We ran DFT (r2SCAN) on a (110)-oriented surface of W₂Si₃ (space group I4/mmm) and found that its surface energy is 1.8 J/m².

We ran DFT (r2SCAN) on TaWMoRe (space group F4̄3m) and found that its volume is 16 Å³ per atom.

We ran DFT (r2SCAN) on La₂NiGeO₆ (space group R3̄) and found that its net magnetic moment is 0.0 μB per atom.

When Li₃VO₄ (space group P4̄3m) is calculated with r2SCAN+U, the theoretical band gap is 4.3 eV. In the lab, Li3VO4 (Pmn21) shows an optical gap of 3.87 eV (single crystal, UV-visible transmission edge).

When Ga₃SiCN₃ (space group Pm) is calculated with DFT (r2SCAN), the volume is 11 Å³ per atom.

We ran DFT (r2SCAN) on Sb₂O₃ (space group P2₁/c) and found that its theoretical band gap is 2.8 eV. In experiments on Sb2O3 (phase not stated), the band gap is 4.2 eV.

We ran the study of adsorption in HSE06 (starting from r2SCAN's structures) on a (100)-oriented surface of BeZnSi₂As₄ (space group I4̄) (slab: large) and found that its adsorption energy of CO by HSE06 is -0.60 eV.

We ran DFT (r2SCAN) on AcIr2Si2 (space group P21/c) and found that its theoretical band gap is 0.0 eV.

We ran r2SCAN+rVV10 on Ta4Se9 (space group P3m1) and found that its volume is 25 Å³ per atom.

When BaSr₂O₃ (space group Immm) (element: O) is calculated with DFT (r2SCAN), the energy of a vacancy of O in a face is 5.59 eV.

When a neutral Te vacancy (VTe) in LiBa₂BiTe (space group P6₃/mmc) (Te-rich conditions) is calculated with r2SCAN+rVV10, the formation energy is 4.7 eV.

When B2AsP (space group Cmmm) is calculated with hybrid DFT (HSE06), the theoretical least direct gap is 1.89 eV and the theoretical band gap with spin-orbit coupling is 1.15 eV.

When the (110) surface of Al2Se3 (space group Imm2) is calculated with DFT (r2SCAN), the surface energy is 0.5 J/m².

We ran DFT (r2SCAN) on a (0001)-oriented surface of LiYTe₂ (space group P3̄m1) (another cut of the same face) (remark: may be polar) and found that its surface energy is 0.8 J/m².

When L12 Fe3Pt (space group Pm-3m) is calculated with DFT (r2SCAN), the net magnetic moment is 2.3 μB per atom. In experiments on it, the saturation moment per atom is 2.2 μB (Cu3Au (L1_2) type, ordered, extrapolated to 0 K, magnetization).

When LaAg₃O₄ (space group Pm3̄n) is calculated with DFT (r2SCAN), the density is 7.64 g/cm³, the energy above competing phases is 66 meV/atom, the cohesive energy is 4.23 eV/atom and the states at Fermi level is 0.38 per eV per atom.

When LiYRe₂B₈ (space group Pmc2₁) is calculated with a learned potential, on a structure that the potential relaxed and DFT didn't, the volume by a learned potential, on a structure that it relaxed and DFT didn't is 9.88 Å³ per atom, the formation energy by a learned potential, on a structure that it relaxed and DFT didn't is -0.369 eV per atom and the energy above rivals by a learned potential, on a structure that it relaxed and DFT didn't is 108 meV per atom.

We ran r2SCAN0 on ScNb3O6 (space group P6322) and found that its formation energy is -3.0 eV per atom.

We ran DFT (r2SCAN) on CaN4 (space group Cmmm) and found that its net magnetic moment is 0.0 μB per atom.

We ran DFT (r2SCAN) on a (310)-oriented surface of Ca₈Ga₁₂O₂₅(O₂) (space group Cmm2) and found that its surface energy is 1.2 J/m².

We ran DFT (r2SCAN) on half-Heusler TiNiSn (space group F-43m) (elements: metals) (remark: another defect is cheaper) and found that its energy of the cheapest swap of two unlike atoms is 3.91 eV.

We ran DFT (r2SCAN) on Ta₃Ru₅B₂ (space group P4/mbm) and found that its shear modulus is 173 GPa and its Young's modulus is 437 GPa.

We ran r2SCAN+rVV10 on PbCdTeO6 (space group P312) and found that its volume is 13 Å³ per atom.

We ran DFT (r2SCAN) on NaHf₂Ta₂Al₁₃Si (space group P4/nmm) and found that its density is 5.83 g/cm³, its cohesive energy is 4.62 eV/atom and its states at Fermi level is 0.173 per eV per atom.